Simulation summary

1. MoSe2, sheet, on the lattice of MoS2: GGA-PBEsol theoretical band gap 1.4 eV
2. cubic perovskite CdTiO3 in Pm-3m: r²SCAN density 6.056 g/cm³, mean distance to the nearest neighbour 2.085 Å, lattice constant a 3.851 Å, mean distance from the Ti site to its 6 nearest neighbours 1.925 Å; vs measured: a = 3.75 Å (diffraction); CdTiO3 (orthorhombic, Pnma): density 6.5 g/cm³ (298 K)
3. HfSSe, sheet, +2% biaxial strain in its plane: r²SCAN (remark: doubtful) ionization energy 6.3 eV
4. hexagonal Ni2Ge in P63/mmc, +1% strain applied along the [0001] axis: GGA-PBEsol mean transverse strain -0.214 %
5. InGaPAs in P3m1, at 4 GPa: GGA-PBEsol (remark: without LO-TO splitting) highest zone-center phonon 337 cm⁻¹
6. orthorhombic GeSi2N4 in Imma: GGA-PBEsol theoretical band gap 1.8 eV
7. rhombohedral LiInHf2O6 in R3, uniaxial ε_[0001] = +2%, ε⊥ = 0: GGA-PBEsol mean distance to the nearest neighbour 2.045 Å, shortest distance from O to its first shell of neighbours 2.023 Å, longest distance from O to its first shell of neighbours 2.254 Å
8. BaCaZr2O6 in I-42m: DFT-LDA theoretical band gap 3.6 eV
9. orthorhombic ordered GaP0.25As0.25Sb0.5 in Ama2: MACE-MPA-0 (machine-learned potential) volume 26 Å³ per atom
10. Mo3Fe3Ge2 in Pmmm, -4.5% uniaxial strain along [100], other dimensions held: GGA-PBE magnetic moment 0.7 μB per atom
11. orthorhombic In2GaP3 in Imm2: r²SCAN lowest optical phonon at the zone centre (negative if imaginary) 70.48 cm⁻¹
12. TaSiC2 in P3m1: GGA-PBEsol density of states within about 0.2 eV of the Fermi level 0.217 states/eV per atom
13. monoclinic WVO4 in P2/c: GGA-PBE volume 11 Å³ per atom
14. rhombohedral PbSb2O6 in R3: SevenNet-l3i5 (machine-learned potential) bulk modulus 36 GPa
15. hexagonal Hf3Si3N8 in P-6: PET-OMAD-S (machine-learned potential) shear modulus (Hill average) 50.57 GPa, Young's modulus (Hill average) 136.4 GPa, elastic constant C11 202.4 GPa, elastic constant C12 138.8 GPa, elastic constant C13 83.69 GPa, elastic constant C33 350.5 GPa
16. cubic ScSn3Si4 in Pm-3m: GGA-PBE bulk modulus 67 GPa
17. hexagonal IrAs in P63/mmc: DFT-LDA (remark: doubtful: it includes the strain energy of another functional's geometry) formation energy -0.1 eV per atom
18. Mo3VS8 in P-6m2, -1.5% biaxial strain in the (0001) plane: PBE+D3(BJ) density of states within about 0.4 eV of the Fermi level 0.170 states/eV per atom, spin polarisation near the Fermi level -16.75 %, largest spin moment on one atom 0.657 μB, energy relative to the unstrained cell 6.879 meV/atom, mean in-plane stress, positive in tension -4.247 GPa
19. orthorhombic BeSnCTe in I212121: GGA-PBEsol theoretical band gap 0.0 eV
20. CdHfO3 in Cm: HSE theoretical smallest direct gap 3.709 eV
21. monoclinic GeS2O6 in P21/c, constrained to the GeSe2O6 lattice: r²SCAN mean distance to the nearest neighbour 1.592 Å, mean distance from the S site to its 3 nearest neighbours 1.556 Å
22. rhombohedral BiAlO3 in R3m, ε_biax = -1.2% in the (0001) plane: revPBE energy relative to the unstrained cell 3.617 meV/atom, mean in-plane stress, positive in tension -4.091 GPa
23. trigonal BaSr2Ti3O9 in P-3m1: r²SCAN (remark: doubtful: it includes the strain energy of another functional's geometry) formation energy -3.5 eV per atom
24. trigonal Li2CuCl3 in P-3m1: PW91 theoretical smallest direct gap 2.308 eV